HSE06 hybrid DFT gives lithium barium orthosilicate (I-42m) (-2% (100) biaxial strain) an average electron effective mass of 0.56 m_e.
r²SCAN+SOC gives infinite-layer CaCuO2 a calculated E_g of 0.00 eV. When CaCuO2 (P4/mmm) is measured, the band gap is 1.5 eV.
HSE06 hybrid DFT predicts that AsTe (Fm-3m) has a cell volume per atom of 25.2 Å³/atom.
PET-MAD-S 1.6 (machine-learned potential) gives CdZr3O (Cmcm) (lattice fixed to that of MgZr3O) a Hill-averaged shear modulus G_H of 53.80 GPa, a Hill-averaged Young's modulus of 139.7 GPa, a ν_VRH of 0.298, a longitudinal wave velocity of the polycrystalline aggregate of 5.092 km s⁻¹, a transverse elastic wave velocity in the polycrystal of 2.729 km s⁻¹ and a Θ_D (elastic) of 343.2 K.
GW (G₀W₀@r²SCAN) gives Bi2S2Se (R3m) a calculated E_g of 0.89 eV.
r2SCAN meta-GGA gives HfTi3C2N2 (Pmmm) (-1% (001) biaxial strain) a unit-cell edge length a of 3.068 Å, a b of 4.299 Å, a c-axis lattice parameter of 6.247 Å, a density of 7.539 g/cm3, a mean NN distance of 2.143 Å and a distance from carbon to the closest atom in its first coordination shell of 2.149 Å.
r²SCAN+D4 gives C10H8N6 (P21/c) (+2.25% shear, axes [100] and [010]) (remark: doubtful) a directionally averaged hole effective mass (harmonic mean) of 3.340 m_e.
r2SCAN meta-GGA predicts that La2Ir3CuGa4 (P-4m2) (-2% biaxial strain in the (110) plane) has a cell volume per atom of 18.8 Å³/atom.
vdW-DF-cx gives CuAsSe4 (C2/m) an electronic DOS in a window of about ±0.2 eV centered on the Fermi energy of 0.555 states/eV per atom.
r²SCAN+D3(BJ) gives Zr2PtS6 (P-31m) a cell volume per atom of 21.8 Å³/atom.
HSE06+D3 predicts that C5H7Cl2N5 (Pnma) has a unit-cell edge length a of 13.38 Å, a b of 6.500 Å, a c-axis lattice parameter of 9.443 Å, a density of 1.683 g/cm3 and a mean NN distance of 1.210 Å. Experiment gives C5H7Cl2N5 (Pnma) a = 13.441, b = 6.477, c = 9.368 Å (150 K, diffraction, on the paper's own axes).
DFT-LDA gives Hf2Zr2S7Se (P3m1) a calculated E_g of 0.36 eV.